Simulation summary

formula & symmetry & theory & result & experimental value \\
\hline
Ba2ThTiO6 & Fm-3m & r2SCANh & calculated smallest direct band-gap energy Eg,dir 4.32 eV; density ρ 7.01 g cm⁻³; ΔE vs. competing phases 79 meV/atom & - \\
Th4Pa3Tc3 & P63mc & r2SCAN meta-GGA & K0 85 GPa & - \\
MgB2O4 & C2/c & r2SCAN meta-GGA & formation energy -2.69 eV per atom & - \\
norbergite (Mg3SiO4F2) & - & r2SCAN meta-GGA & average volume per atom 10.5 Å3/atom & volume = 10.38 Å³/atom (296 K, diffraction) \\
Bi2InTe3Cl3 & R3 & r2SCAN+rVV10 & average volume per atom 32.3 Å3/atom & - \\
LuNiAl4 & Cmcm & DFT (PBE) & net spin moment 0.00 μB/atom & - \\
Tl2HgF6 & P4/nmm & HSE06 hybrid DFT & calculated smallest direct band-gap energy Eg,dir 1.86 eV & - \\
NaTl2LuF6 & Pmma & r2SCAN meta-GGA & density ρ 7.07 g cm⁻³; ΔE vs. competing phases 33 meV/atom; cohesive energy per atom 4.58 eV per atom & - \\
ScPdGa4 & Cmcm & r2SCAN meta-GGA & K0 100 GPa & - \\
NaRhAs & P213 & r2SCAN meta-GGA & formation energy -0.36 eV per atom & - \\
CdAlSbTe & R3m & r2SCAN+rVV10 & modulus of elasticity in shear 22 GPa; E-modulus 58 GPa & - \\
CrAs2O7 & P-1 & r2SCAN+U & average volume per atom 13.2 Å3/atom & - \\